Simulation summary

cubic BaSnO3 (Pm-3m), on the r2SCAN structure / HSE06 hybrid DFT / calculated bandgap 2.5 eV; vs measured: band gap = 3.0 eV (perovskite, approximate)
tetragonal InTe$_{2}$Tl, r2SCAN+rVV10 optimized structure / QSGW / calculated bandgap 1.4 eV; vs measured: band gap = 0.86 eV (indirect)
BaSn5 (P6/mmm) / r2SCAN+D4 / E$_{form}$ -0.3 eV per atom
ordered In$_{0.5}$Al$_{0.5}$P (I$\bar{4}$2d, No. 122) / HSE06 hybrid DFT / calculated bandgap 2.4 eV; vs measured: In0.5Al0.5P (zincblende random alloy, F-43m): smallest direct gap = 2.6 eV (film, low-temperature optical absorption)
ISSc (Pmmn, No. 59) / r2SCAN meta-GGA / volume 31 Å3/atom
monazite CeO$_{4}$P / HSEsol / spin magnetic moment of Ce 0.95 Bohr magnetons
CaO$_{3}$Pt (Cmcm, No. 63) / BEEF-vdW / E$_{form}$ -1.6 eV per atom
AlO(OH) (Pmn21) / r2SCAN0 / volume 7 Å3/atom; vs measured: volume = 7.05 Å³/atom (diffraction)
matlockite-type ClFSr (P4/nmm, No. 129) / PBE0 / isotropic shear modulus 25.2 GPa / aggregate Young's modulus 64.8 GPa / ν (polycrystalline) 0.286 / single-crystal elastic constant C11 88.7 GPa / single-crystal elastic constant C12 26.2 GPa / single-crystal elastic constant C13 39.0 GPa; vs measured: C11 = 93.8 GPa (ultrasonic and Brillouin scattering), C12 = 29.6 GPa (ultrasonic and Brillouin scattering)
mixed-valence perovskite AuCl$_{3}$Cs / RPBE / volume 39 Å3/atom; vs measured: volume = 30.49 Å³/atom (diffraction)
perovskite KNiF3 (Pm-3m) / r2SCAN+D4 / incompressibility 87 GPa; vs measured: bulk modulus = 85.07 GPa (perovskite, 298 K, adiabatic, ultrasonic pulse)
sulvanite Cu$_{3}$S$_{4}$V (P$\bar{4}$3m, No. 215) / vdW-DF3-opt2 / calculated E$_{g}$ (direct) 1.38 eV
B1 ClNa / HSE06 hybrid DFT / volume 23 Å3/atom; vs measured: volume = 22.43 Å³/atom (diffraction)
CsYTe3O8 (R-3) / DFT (PBEsol) / lattice parameter a 7.309 Å / unit-cell parameter c 28.855 Å; vs measured: a = 7.377, c = 28.933 Å (298 K, diffraction)
orthorhombic ZnGeN2 (Pna21) / HSE06+D3 / volume 11 Å3/atom; vs measured: volume = 11.40 Å³/atom (diffraction)
alpha-O$_{5}$V$_{2}$, r2SCAN+rVV10 optimized structure / DD-r2SCANH / calculated E$_{g}$ (direct) 4.09 eV; vs measured: smallest direct gap = 2.3 eV (powder, diffuse reflectance)
marshite (CuI) / PET-OMAD, harmonic, on a structure that the potential relaxed and DFT didn't / ν$_{TO}$(Γ) 144 cm⁻¹; vs measured: zone-centre TO phonon = 133 cm⁻¹ (zincblende, 40 K)
Cl$_{2}$Yb (Pbca, No. 61) / vdW-DF-cx / E$_{form}$ -2.4 eV per atom; vs measured: formation enthalpy = -191.1 kcal/mol (298 K)
BCMo$_{2}$ (Cmcm, No. 63) / DFT-LDA / lattice parameter a 3.062 Å / unit cell dimension b 17.273 Å / unit-cell parameter c 3.029 Å
CdP$_{4}$ (P2$_{1}$/c, No. 14) / revTPSS / volume 21 Å3/atom; vs measured: volume = 20.67 Å³/atom (diffraction)
CdI2-type Br$_{2}$Co, r2SCAN+U+rVV10 relaxed structure / G0W0@r2SCAN+U / calculated E$_{g}$ (direct) 4.34 eV; vs measured: Br2Co (P-3m1): band gap = 3.0 eV (film, 1 layer, scanning tunnelling spectroscopy)
cubic H$_{2}$Ti / vdW-DF-cx / net magnetic moment μ 0.0 μ_B/atom
Ti2GeC MAX phase (P63/mmc) / revPBE+D3 / volume 13 Å3/atom
NdO$_{3}$Sc (Pnma, No. 62) / HSE06 hybrid DFT / ion-clamped dielectric constant 4.24
FeI$_{2}$ (P$\bar{3}$m1, No. 164) / MS2 / volume 30 Å3/atom
Cd$_{2}$O$_{4}$Sn (Pbam, No. 55) / vdW-DF-cx / E$_{form}$ -1.4 eV per atom
PbBiO2Cl (Cmcm) / BEEF-vdW / volume 21 Å3/atom; vs measured: volume = 19.49 Å³/atom (diffraction)
titanite-type CaSi2O5 (C2/c) / r2SCAN+D3, Reuss's bound, as under hydrostatic pressure / incompressibility 178 GPa; vs measured: bulk modulus = 178.2 GPa (titanite structure, A2/a, isothermal, high-pressure phase, K' fixed at 4, high-pressure X-ray diffraction)
Te$_{3}$Tl$_{2}$ (Cc, No. 9), r2SCAN+rVV10 optimized structure / HSE06 hybrid DFT / calculated E$_{g}$ (direct) 1.17 eV; vs measured: Te3Tl2 (C2/c): band gap = 0.7 eV (single crystal, conductivity and Hall effect)
α-As$_{2}$Te$_{3}$ / SCAN / volume 30 Å3/atom; vs measured: volume = 28.47 Å³/atom (diffraction)
B$_{4}$U (P4/mbm, No. 127) / DFT (PBEsol) / lattice parameter a 6.974 Å / unit-cell parameter c 3.913 Å; vs measured: a = 7.075, c = 3.979 Å (B4U type, X-ray diffraction)
Cu2O(SO4) (C2/m) / vdW-DF-cx / lattice parameter a 9.330 Å / unit cell dimension b 6.313 Å / unit-cell parameter c 7.679 Å / β 122.33 °; vs measured: a = 9.355, b = 6.312, c = 7.628 Å (monoclinic dolerophanite, C2/m setting, x-ray diffraction, on the paper's own axes)